DFT results

Calculations on alpha-Zn$_{2}$V$_{2}$O$_{7}$ [C2/c] (+3% (001) biaxial strain) with r²SCAN yield a lattice constant a of 7.691 Å, a lattice constant b of 8.512 Å, a lattice constant c of 9.939 Å, a density of 3.823 g/cm³, a mean distance to the nearest neighbour of 1.746 Å and a shortest distance from O to its first shell of neighbours of 1.662 Å. As measured, Zn2V2O7 (alpha, monoclinic, C2/c) has a = 7.428, b = 8.329, c = 10.089 Å (300 K, powder XRD, on the paper's own axes).
Calculations on indium telluride (InTe) [P-1] with rVV10 yield a lattice constant a of 4.536 Å, a lattice constant b of 5.017 Å, a lattice constant c of 6.622 Å, a density of 6.022 g/cm³, a mean distance to the nearest neighbour of 2.927 Å and a mean distance from Te to its 3 nearest neighbours of 2.958 Å. Experimentally, InTe (tetragonal, I4/mcm) has a density of 6.29 g/cm³.
With r²SCAN, we obtain for BaSrTa2O6 [P4/mmm] a lattice constant a of 4.062 Å, a lattice constant c of 8.120 Å, a density of 8.463 g/cm³, a mean distance to the nearest neighbour of 2.190 Å, a shortest distance from Ba to its first shell of neighbours of 2.872 Å and a longest distance from Ba to its first shell of neighbours of 2.911 Å.
With r²SCAN, we obtain for MgCO$_{3}$ [P321] a lattice constant a of 4.617 Å, a lattice constant c of 7.614 Å, a density of 2.989 g/cm³, a mean distance to the nearest neighbour of 1.452 Å, a shortest distance from Mg to its first shell of neighbours of 2.089 Å and a longest distance from Mg to its first shell of neighbours of 2.129 Å. Measurements on MgCO3 (magnesite, R-3c) find a density of 3 g/cm³ (288 to 293 K).
Calculations on HfNbRuZn intermetallic [I4/mmm] with r²SCAN yield a lattice constant a of 4.445 Å, a lattice constant c of 13.45 Å, a density of 10.94 g/cm³ and a mean distance to the nearest neighbour of 2.768 Å.
Calculations on TaMo$_{4}$ intermetallic [R-3m] with r²SCAN yield a lattice constant a of 4.494 Å, a lattice constant c of 13.75 Å, a density of 11.70 g/cm³ and a mean distance to the nearest neighbour of 2.729 Å.
With r²SCAN, we obtain for 15R-ZnS [R3m] (remark: doubtful: a label or description may not fit the structure that was computed) a lattice constant a of 3.807 Å and a lattice constant c of 46.81 Å. In the lab, ZnS (R3m) shows a = 3.82, c = 46.8 Å (15R, hexagonal axes).
With r²SCAN, we obtain for TiTaIn$_{2}$ intermetallic [P4/mmm] a lattice constant a of 2.948 Å, a lattice constant c of 8.795 Å, a density of 9.963 g/cm³ and a mean distance to the nearest neighbour of 2.948 Å.
Calculations on Si [Ia-3] (-1% biaxial strain in the (111) plane) with r²SCAN yield a lattice constant a of 6.610 Å, a density of 2.584 g/cm³, a mean distance to the nearest neighbour of 2.311 Å, a shortest distance from Si to its first shell of neighbours of 2.310 Å, a longest distance from Si to its first shell of neighbours of 2.385 Å and a strain normal to the (111) plane of 0.451 %. In experiments on Si (Si-III (BC8), Ia-3), a = 6.636 Å (metastable, recovered to ambient pressure). In experiments on Si (Si-III (gamma), cubic, Ia-3), the density is 2.559 g/cm³ (metastable, after pressure release).
Calculations on ordered In$_{0.25}$Ga$_{0.25}$Al$_{0.5}$N [P-42m] (+2.4% (110) biaxial strain) with r²SCAN yield a lattice constant a of 4.585 Å, a lattice constant c of 4.667 Å, a density of 4.989 g/cm³, a mean distance to the nearest neighbour of 1.961 Å, a shortest distance from Ga to its first shell of neighbours of 1.992 Å and a longest distance from Ga to its first shell of neighbours of 2.009 Å.
Calculations on AlBN$_{2}$ [Pmc2$_{1}$] (-3.6% (100) biaxial strain) with r²SCAN yield a lattice constant a of 2.886 Å, a lattice constant b of 4.823 Å, a lattice constant c of 4.390 Å, a density of 3.576 g/cm³, a mean distance to the nearest neighbour of 1.631 Å and a shortest distance from B to its first shell of neighbours of 1.516 Å.
With HSE06, we obtain for yttrium copper selenide (YCuSe$_{2}$) [R-3m] a lattice constant a of 4.246 Å, a lattice constant c of 22.50 Å, a density of 4.401 g/cm³ and a mean distance to the nearest neighbour of 2.414 Å. When YCuSe2 (trigonal, P-3) is measured, the density is 5.57 g/cm³ (X-ray).
Calculations on ordered Sr$_{1.75}$Ca$_{0.25}$P [R3m] with r²SCAN yield a lattice constant a of 8.857 Å, a lattice constant c of 22.22 Å, a density of 2.565 g/cm³ and a mean distance to the nearest neighbour of 2.950 Å.
With HSE06, we obtain for ordered CdS$_{0.2}$Te$_{0.8}$ [R3m] (uniaxial strain ε = +1.6% along [1-100]) a lattice constant a of 4.594 Å, a lattice constant c of 55.53 Å, a density of 5.485 g/cm³, a mean distance to the nearest neighbour of 2.753 Å, a shortest distance from Cd to its first shell of neighbours of 2.549 Å and a longest distance from Cd to its first shell of neighbours of 2.838 Å.
With r²SCAN, we obtain for lanthanum yttrium oxide (La$_{3}$YO$_{6}$) [P3m1] a lattice constant a of 3.871 Å, a lattice constant c of 12.11 Å, a density of 6.355 g/cm³ and a mean distance to the nearest neighbour of 2.377 Å.
With r²SCAN, we obtain for InGa3Al3As7 [R3m] a lattice constant a of 4.054 Å, a lattice constant c of 69.65 Å, a density of 4.671 g/cm³ and a mean distance to the nearest neighbour of 2.465 Å.